C6H4BCl3N2Se in C2/m, No. 12, under 4.5 GPa pressure; r2SCAN+rVV10; m_e*: 2.33 m_0
NpS in Fm-3m, +2.4% biaxial strain in the (001) plane, other dimensions held; DFT (LDA); N(E) within ~0.2 eV of E_F: 3.459 states/eV per atom; ⟨v_F⟩: 1.005 10⁵ m/s; near-E_F spin polarization: 79.84 %; highest spin moment of any atom: 3.419 μ_B [measured: unstrained NpS (Fm-3m): ordered moment 0.7 μB (for Np)]
Bi2S2Se in R3m, No. 160; v2-sregTM; m_e*: 0.20 m_0
Au5PbGe in P4/mmm; DFT-PBEsol; calculated VBM–CBM gap: 0.00 eV
SnSeTe, sheet, +3% biaxial strain in its plane; SCAN; calculated E_g (direct): 0.619 eV
Fe5Si in P-3m1, -1% biaxial strain in the (0001) plane; PBEsol+SOC; N(E) within ~0.2 eV of E_F: 0.823 states/eV per atom; highest spin moment of any atom: 2.304 μ_B; largest magnitude of the atomic orbital moment μ_L: 0.043 μ_B
PtMn3 in Pm-3m, No. 221, ↑↑ spin arrangement; DFT (LDA); N(E) within ~0.2 eV of E_F: 1.528 states/eV per atom; ⟨v_F⟩: 2.921 10⁵ m/s; near-E_F spin polarization: 8.96 %; highest spin moment of any atom: 0.269 μ_B [measured: PtMn3 (Pm-3m): ordered moment 3 μB (for Mn, give or take 0.3, at 77 K, by neutron diffraction, on a powder)]
Nb3Bi4LiO14 in C2/c, No. 15, shear strain of +3% between the [001] and [010] directions; DFT (LDA); hole conductivity effective mass (directional harmonic mean): 1.274 m_0
CrNaSe2 in P-3m1, No. 164; DFT-PBEsol; lattice parameter a: 3.707 Å; c-axis length: 6.813 Å; calculated density: 4.771 g cm⁻³; nearest-neighbor distance averaged over all atoms: 2.639 Å
auric chloride in P2_1/c, No. 14, uniaxially strained by -1.5% along [100], zero transverse strain; HSEsol; calculated VBM–CBM gap: 2.50 eV
CoB2O4 in C2/c, spins up-down-up-down; PBEsol+U; highest spin moment of any atom: 2.697 μ_B
Cs2ScI5 in P4/mmm, +1.5% uniaxial strain along [001], other dimensions held; LAK (remark: doubtful); m_e*: 2.87 m_0
K2CdSnI6 in R3; GLLB-SC; hole conductivity effective mass (directional harmonic mean): 0.796 m_0
Co3Ni2Cu2 in R3m; DFT-PBEsol; net spin moment: 0.83 μB per atom
Ag2SrS2 in I4_1/amd, No. 141, +1.5% [100] uniaxial strain; DFT-PBEsol; calculated E_g (direct): 1.918 eV
Ca3HfGeO7 in I4mm; MACE-MPA-0 (machine-learned potential); heat of formation: -2.90 eV per atom
Pt5V in P4/mmm, No. 123; PET-OMat-S (machine-learned potential); VRH shear modulus G: 73.70 GPa; polycrystalline Young's modulus (Hill): 199.8 GPa; elastic modulus C11: 391.4 GPa; elastic modulus C12: 124.4 GPa; elastic modulus C13: 181.8 GPa; elastic modulus C33: 316.0 GPa
MnBeSe2 in I-42d; PET-OMat-S (machine-learned potential) (remark: not the ground state); heat of formation: -0.58 eV per atom
beta-cobalt monoaluminide; DFT (LDA); N(E) within ~0.2 eV of E_F: 0.441 states/eV per atom; ⟨v_F⟩: 2.947 10⁵ m/s; VRH shear modulus G: 125.6 GPa; polycrystalline Young's modulus (Hill): 313.6 GPa; elastic modulus C11: 322.2 GPa; elastic modulus C12: 150.2 GPa [measured: Young's modulus 294 GPa (B2)]
AlAg7 in Fmmm, No. 69, shear strain of +1.5% between the [010] and [100] directions; DFT-HSE06; N(E) within ~0.2 eV of E_F: 0.216 states/eV per atom; E_strain: 0.561 meV/atom; τ: 0.684 GPa
Nb4Ti in I4/m, No. 87, under 6 GPa pressure; DFT-PBEsol; N(E) within ~0.2 eV of E_F: 1.527 states/eV per atom
Bi4CuPd3Sr2 in P-4m2, No. 115, -1.6% [100] uniaxial strain; DFT-PBEsol; N(E) within ~0.2 eV of E_F: 0.446 states/eV per atom; applied uniaxial stress (σ > 0 for tension): -0.499 GPa
Ni4CoAl5 in P4/mmm, on the lattice of Ni4AgAl5; DFT-HSE06; calculated VBM–CBM gap: 0.00 eV
Ni4Co2FeMn in Pmm2, No. 25, -1.5% (001) biaxial strain; MACE-MPA-0 (machine-learned potential); cell volume per atom: 11.2 Å³/atom